Calculated properties

At the r²SCAN+SOC level, Y2NBi (P4/nmm) (-1% biaxial strain in the (110) plane) shows a cell volume per atom of 23.0 Å3/atom.

At the DFT (PBEsol) level, TaMo2W3 (P4/mmm) shows an elastic constant C<sub>33</sub> of 489.1 GPa, an elastic constant C<sub>44</sub> of 116.0 GPa, a directionally averaged bare plasma frequency of 7.204 eV, an ω<sub>p</sub> (basal plane) of 7.296 eV, a Drude ħω_p (c-axis component) of 7.016 eV and a direction-averaged resistivity scaling figure of merit (ρ<sub>0λ</sub>) of 8.412 10⁻¹⁶ Ω m².

According to DFT (PBEsol), MgCdSeTe (I2<sub>1</sub>2<sub>1</sub>2<sub>1</sub>) has a cell volume per atom of 30.3 Å3/atom.

At the DFT (PBEsol) level, MgTi<sub>2</sub>LaC (P4/mmm) shows a D(E) averaged from about 0.2 eV below to about 0.2 eV above E<sub>F</sub> of 1.255 states/eV per atom, an isotropic shear modulus μ (Hill approximation) of 47.48 GPa, a Hill Young's modulus E<sub>H</sub> of 121.6 GPa, an elastic constant C<sub>11</sub> of 172.2 GPa, an elastic constant C<sub>12</sub> of 82.85 GPa and an elastic constant C<sub>13</sub> of 30.19 GPa.

According to r2SCAN meta-GGA, fluorite-type lanthanum dihydride (Fm-3m) ((110) in-plane biaxial strain of +1%) has a ρ(300 K) of 22.6 μΩ cm. When unstrained LaH2 (Fm-3m) is measured, the resistivity is 30 μΩ cm (295 K).

According to r²SCAN+rVV10, ZrHfNiSi₃ (Amm2, #38) has a D(E) averaged from about 0.2 eV below to about 0.2 eV above E<sub>F</sub> of 0.545 states/eV per atom.

At the r²SCAN+rVV10 level, GaAu<sub>2</sub>Ni (Pmmm) shows a D(E) averaged from about 0.2 eV below to about 0.2 eV above E<sub>F</sub> of 0.543 states/eV per atom and a Fermi velocity averaged over the Fermi surface of 5.509 10⁵ m/s.

According to MS1, TcLiF<sub>6</sub> (Fm-3m) has a theoretical E<sub>gap</sub> of 0.00 eV.